- Sr-doped tetragonal (P42/nmc) HfO2 with Sr on 3.12% of cation sites and compensating vacancies on 1.56% of O sites, +2% biaxial strain relative to the polar phase's (111) plane, lowest-energy orientation for this phase, one Hf31SrO63 SQS cell: HSE06 on r2SCAN+rVV10 geometries (remark: the same calculation in r2SCAN+rVV10 missed its lab check; the tetragonal cell is distorted, and is tetragonal only on average) energy relative to the polar Pca21 film 20.1 meV per formula unit
- Mo(C6H6) on the (110) surface of molybdenum precovered with 10.7 oxygen atoms per nm², lateral cell area: 1.12 nm²: RPBE//rev-vdW-DF2 (remark: the same calculation in rev-vdW-DF2 missed its lab check on clean surfaces; the layer has a lower arrangement that the search missed; it binds differently on the clean surface) change in adsorption energy from the clean surface (positive if weaker) 0.28 eV
- BH2(ads) → BH(ads) + H(ads) on the Rh(111) surface: optB88-vdW//rev-vdW-DF2 (remark: the same calculation in rev-vdW-DF2 missed its lab check) activation barrier from the adsorbed reactant 0.01 eV
- the gas-phase reaction SiBr4 + NH3 → SiBr3(NH2) + HBr: ωB97M-V//PBE0-D3(BJ) in PySCF (remark: not checked against measurements; the barrier from the reactants' complex may be much higher) activation enthalpy at 298 K (one step, from separated reactants) 54.2 kJ/mol
- unsupported 8-cation-layer HfO2 (001) slab cleaved from the monoclinic P21/c phase, lateral cell dimensions optimized, as-cut areas used, no adsorbates: HSE06 on r2SCAN+rVV10 geometries (remark: not checked against measurements) surface energy (mean of both faces) 1.46 J/m², energy relative to the bulk monoclinic (P21/c) phase 299.4 meV per cation, magnitude of the difference between its faces' vacuum levels 0.00 eV
- alpha-Al2O3 [R-3c], C on O's site, charge 0, spin 1, about C2 symmetry, nucleus: O with 4 Al at 1.85 to 1.98 Å, 2.72 Å from the atom with the most spin, mean of 2 alike: DD-PBE0 on HSE06 geometries isotropic ¹⁷O hyperfine coupling a -5.50 MHz, axial ¹⁷O hyperfine coupling b (A∥ = a + 2b) -2.58 MHz, quadrupole coupling eQVzz/h of ¹⁷O 2.61 MHz, net spin on the atom (in its Voronoi cell) 0.028 electrons
- H-covered GaN(0001), with one Si atom in the nearest like top site that isn't bonded to the site, reaction H* + H* → H2(g) (recombinative desorption) at two neighbouring top atoms (Ga-H and Ga-H), three-quarters of the surface atoms H-terminated, A = 1.05 nm² per cell: r2SCAN+rVV10 H-H distance at the transition state (a bond that the reaction forms) 0.81 Å, Ga-H distance at the transition state (a bond that the reaction breaks, shorter of two) 1.98 Å, Ga-H distance at the transition state (a bond that the reaction breaks, longer of two) 2.35 Å, lower bound on the transition state's imaginary frequency 215 cm-1
- otherwise hydrogen-terminated Si(001) 2x1 surface, reaction SiHCl3(g) → SiCl3* + H* (dissociative adsorption) at neighbouring atoms of two dimers in one row (bare Si and bare Si), lateral cell area of 2.36 nm²: r2SCAN+rVV10 zero-point correction to the activation barrier (from the adsorbed state) -0.05 eV, zero-point correction to the transition-state energy (relative to the separated reactants) -0.05 eV, zero-point correction to the adsorption energy before reaction 0.00 eV, zero-point correction to the reaction energy (from the separated reactants to the product) 0.02 eV
- a-Al2O3-coated a-InGaZn4O7, O atom (bonded to 2 Al at 1.78 to 1.81 Å and 1 Zn at 2.20 Å; 4.1 Å from the defect's centre; 0.6 Å into the amorphous Al2O3 from the interface) at an O vacancy with 2 N in place of 2 O beside it (charge +3; spin moment 1 μB; 1.3 Å into the amorphous Al2O3 from the interface) in a stack: PBEsol ΔSCF on HSE06 geometries (remark: atoms' shifts narrowly missed their lab check; one small model of the interface; the mean of any spin-split line; includes a wider rearrangement of the stack; atoms move off their sites) core-level O 1s binding-energy shift (relative to the same atom without the defect) 1.35 eV
- wurtzite Al0.75Sc0.25N(0001) film sandwiched between Si-terminated NiSi2(111) electrodes under short-circuit conditions, 8 cation planes thick, ordered alloy with zigzag chains of the rarer cation, fluorite-type NiSi2 strained to fit the film, abrupt single-domain model: r2SCAN+rVV10 (remark: not checked against measurements) lower principal strain of the electrode to fit the film (positive if tensile) -2.5 %, higher principal strain of the electrode to fit the film (positive if tensile) -1.8 %
- In-Zn-O in the amorphous phase (In:Zn at. ratio 1:2), Zn atom (neighbours O at 1.91, 1.92 and 2.10 Å; nearest metal Zn at 2.78 Å; 1.91 Å from the defect) at an O vacancy (charge +1; the missing O was bonded to 1 In and 2 Zn; nearest metals Zn at 1.9 Å, Zn at 1.9 Å, In at 2.1 Å, Zn at 3.3 Å and Zn at 3.4 Å): HSE06 on r2SCAN geometries (remark: a learned potential made the glass; this form is never the stable one in HSE06) net s spin on the atom (in its PAW sphere) 0.031 electrons, net p spin on the atom (in its PAW sphere) 0.034 electrons, net d spin on the atom (in its PAW sphere) 0.003 electrons
- wurtzite beryllium oxide [P6_3mc], Ti replacing Be: r2SCAN (remark: the spin is unsure) unpaired electrons (charge +2) 0.0, unpaired electrons (charge +1) 1, unpaired electrons (charge 0) 2, unpaired electrons (charge -1) 3, unpaired electrons (charge -4) 0.0, local moment on the Ti atom (charge +1, in its PAW sphere) 0.89 μB
- α-quartz SiO2 [P3221], Zn on Si's site, in its lowest form at each charge: HSE06 (remark: the supercell may bias an open shell's anisotropy; not checked against measurements) change in formation energy at a hydrostatic volume change of -1.5% (charge -1, Fermi level at the valence band top) 36 meV, change in formation energy at a hydrostatic volume change of +1.5% (charge -1, Fermi level at the valence band top) -37 meV, change in formation energy at -2% biaxial strain in the (001) plane (charge -1, Fermi level at the valence band top) 100 meV, change in formation energy at -1% strain under uniaxial stress along [100] in the most favourable orientation (charge -1, Fermi level at the valence band top) 6 meV, change in formation energy at +1% strain under uniaxial stress along [100] in the most favourable orientation (charge -1, Fermi level at the valence band top) -49 meV
- Cu2ScAl [Fm-3m]: PBEsol lattice constant a 6.1273 Å [lab value: a = 6.199 Å]
- pristine TiN(100), reaction C4H9S* + H2O → BuSH + OH* at a full inhibitor layer of butanethiol (bound by BuSH → C4H9S* + ½ H2; 5.6 per nm²), slab cell with a surface area of 1.78 nm²: optB88-vdW//r2SCAN+rVV10 (remark: r2SCAN+rVV10 missed its lab check on layers' densities and losses) transition-state energy (relative to the separated reactants) -0.53 eV, reaction energy (from the separated reactants to the adsorbed products) -0.69 eV, reaction energy (from the separated reactants to the separated products) 0.30 eV, reaction energy (from the separated reactants to the separated products, with the surface annealed) 0.12 eV, desorption energy of the gaseous product 0.99 eV
- wurtzite Ga0.75Sc0.25N with charge-compensating vacancies on 4.17% of cation sites and 4.17% of N sites, 0 GPa, Ga34Sc12N46 quasirandom supercell, single configuration: PBEsol lattice constant a 3.244 Å, lattice constant c 5.220 Å
- Si0.5Ge0.5(100)-(2×1), with one H on each dimer atom, etch step (*Ge)2(*GeH)Si(OH) + H2O(g) → (*Ge)2Si(OH)2 + *GeH2 (H2O breaking the Si-Ge dimer bond), at the Si that starts bonded to O at 1.66, Ge at 2.39, Ge at 2.39 and Ge at 2.46 Å, whose 2.46 Å bond breaks, 1.22 nm² cell: transition-state theory on rev-vdW-DF2//r2SCAN+rVV10 (remark: r2SCAN+rVV10 missed its lab check on barriers; one random arrangement of the alloy) log10 of the rate of crossing the barrier in s⁻¹ (from the gas at 1 Torr, per free site, 25 °C) -10.3, log10 of the rate of crossing the barrier in s⁻¹ (from the gas at 1 Torr, per free site, 250 °C) -4.9, log10 of the rate of crossing the barrier in s⁻¹ (from the gas at 1 Torr, per free site, 600 °C) -2.0, log10 of the rate constant of crossing the barrier in s⁻¹ (from the adsorbed state, 25 °C) -6.6, log10 of the rate constant of crossing the barrier in s⁻¹ (from the adsorbed state, 250 °C) 1.3, log10 of the rate constant of crossing the barrier in s⁻¹ (from the adsorbed state, 600 °C) 5.6
- Mo/Si-terminated A15 Mo3Si(100) with 15.7 O atoms per nm², deposited at random and annealed, 2-sample average, 95 Å² lateral cell: PBEsol + Boltzmann transport (remark: the same calculation in r2SCAN missed its lab check on pure metals) diffuseness 1 - p of electron scattering (share of drift momentum lost, 0 if specular) 0.778, added resistivity times thickness per surface of a thick film (averaged over current directions) 15.44 μΩ cm nm, added resistivity times thickness per surface of a thick film (current along the less resistive of two perpendicular surface axes) 15.18 μΩ cm nm, added resistivity times thickness per surface of a thick film (current along the more resistive of two perpendicular surface axes) 15.70 μΩ cm nm
- gaseous InH2(OSiMe3), name: dihydrido(trimethylsiloxo)indium: ωB97M-V//ωB97X-D3(BJ) (remark: not checked against measurements) vertical ionization energy 9.64 eV, adiabatic ionization energy 8.64 eV, vertical electron affinity 0.17 eV, adiabatic electron affinity 0.88 eV, anion vertical detachment energy 1.84 eV
- gaseous Ga2(OSiMe3)2Cl4 in the saturated vapor over solid Ga2(OSiMe3)2Cl4, hypothetical molecular crystal, P21/c, primitive cell containing 2 f.u., structure prototype: the Al analog: rev-vdW-DF2 (remark: this method missed its lab check on differences between like compounds; melting and decomposition are ignored; this method overstates metal-organics' vapor pressures, on average over tenfold; this functional's sublimation energies depend on the pseudopotentials) mole fraction (at the temperature where the vapor pressure is 1 Torr) 1
- substrate-free Hf0.5Zr0.5O2 film with a thickness of 8 cation layers, cut parallel to the (101) plane of the polar Pca21 crystal, polarization along c, alternating Hf and Zr planes, 2 O per 37 Å² cell on each surface replaced by 2 F each: r2SCAN+rVV10 (remark: the same calculation in HSE06 missed its lab check; it may have no barrier to the lower form; only metastable; the k-mesh can miss a band edge) ionisation energy (from the bulk band edge, polarization's positive face) 7.95 eV, ionisation energy (from the bulk band edge, polarization's negative face) 9.76 eV
- complex of one oxygen vacancy and 2 hydrogen atoms near the a-HfO2/a-In3GaZn2O8 interface, depth in a-In3GaZn2O8 = 6.4 Å, relative to interface 1: HSE06 (remark: one site in one model; a lower structure may be missing; the passivant doesn't stay bonded at the defect; not checked against measurements) passivation reaction energy (negative if exothermic) exchanging atoms with H2 molecules (Fermi level at mid-gap of amorphous In3GaZn2O8) -2.77 eV
- 8-formula-unit anatase TiO2 supercell with 1 Hf substituted for Ti, (101) film at -2% biaxial strain, space group Cm, the ideal anatase cell's axes, single domain at 0 K and fixed strain: LDA (remark: the same calculation in r2SCAN+rVV10 missed its lab check) lowest principal static permittivity 21.7, middle principal static permittivity 38.9, highest principal static permittivity 62.3
- amorphous multicomponent oxide with In, Ga and Zn cations in a mole ratio of 1:3:2, O atom (bonded to 1 In and 2 Ga; 3.91 Å from the defect) at interstitial H (charge +1; as a hydroxyl; nearest metals Zn at 2.2 Å, Zn at 2.4 Å, Ga at 2.4 Å, Zn at 2.5 Å and Zn at 2.5 Å): HSE06 on r2SCAN geometries (remark: such values missed their lab check; a learned potential made the glass) quadrupole coupling C_Q of ¹⁷O 5.37 MHz
- SiClF3 adsorbed on Ni/Si-terminated NiSi(010) (axes b < a < c): detailed balance with unit sticking on rev-vdW-DF2 (remark: this method missed its lab check on binding energies) log10 of the desorption rate constant in s⁻¹ (200 °C) 13.5, log10 of the desorption rate constant in s⁻¹ (300 °C) 13.8, log10 of the desorption rate constant in s⁻¹ (400 °C) 13.9
- amorphous In-Zn oxide (In:Zn = 1:3), Zn atom (bonded to 4 O; 3.68 Å from the defect) at interstitial H (charge -1; as H on metal; nearest metals Zn at 1.8 Å, Zn at 1.9 Å, In at 2.1 Å, Zn at 2.9 Å and Zn at 3.0 Å): LAK on r2SCAN geometries (remark: such values missed their lab check; a learned potential made the glass; usually not the lowest form at this charge) quadrupole coupling C_Q of ⁶⁷Zn 31.2 MHz
- ruthenium monosilicide [Pm-3m]: r2SCAN (remark: not checked against measurements) bulk ballistic conductance per area at 300 K (along [010]) 0.433 ×10¹⁵ S/m²
- aqueous conversion of [Hf(CHO2)(OH)3(H2O)2] (distorted octahedral, singlet, ligand bound by 1 carboxyl O) to [Hf(CHO2)(OH)3(H2O)] (octahedral, singlet, ligand bound by 2 carboxyl O), balanced by liquid water; ligand, in any protonation state: formate: LC-ωPBE-D3(BJ)/SMD//B3LYP-D4 with no outer waters (remark: not checked against measurements) standard Gibbs energy change at 25 °C 10.0 kJ/mol
- free pair of neutral arsenic and osmium atoms, minimum-energy electronic state among those found: scalar-relativistic r2SCAN highest occupied orbital energy (0.35 Å apart) -3.12 eV, highest occupied orbital energy (0.4 Å apart) -3.74 eV, highest occupied orbital energy (0.45 Å apart) -3.99 eV, highest occupied orbital energy (0.5 Å apart) -3.39 eV, highest occupied orbital energy (0.6 Å apart) -3.02 eV, highest occupied orbital energy (0.7 Å apart) -3.22 eV
- gas-phase reaction RhHF2 → RhF + HF: transition-state theory on r2SCAN-D4//PBE0-D3(BJ) (remark: not checked against measurements; the saddle lies below the separated products; spin-orbit coupling is treated only roughly; the program warned about an electronic state) log10 of the high-pressure rate constant in s⁻¹ (200 °C) 1.6, log10 of the high-pressure rate constant in s⁻¹ (300 °C) 4.2, log10 of the high-pressure rate constant in s⁻¹ (400 °C) 6.0
- gas-phase reaction cyclo[CH(SiI3)CHCHCHCH] → cyclo[CH(SiI2)CHCHCHCH] + I: optB88-vdW//PBE0-D3(BJ) (remark: not checked against measurements) reaction enthalpy at 298 K 269.2 kJ/mol
- hcp Ru(0001) / Pnma Ru2Si(010) junction, from bottom to top, interface supercell of 12:2 surface cells, strain no more than 2.6%, close-packed rows 5° off those of the crystal before: RPBE (remark: the same calculation in r2SCAN missed its lab check; an idealized interface) work of adhesion (between the lower Ru and the upper Ru2Si) 3.78 J/m²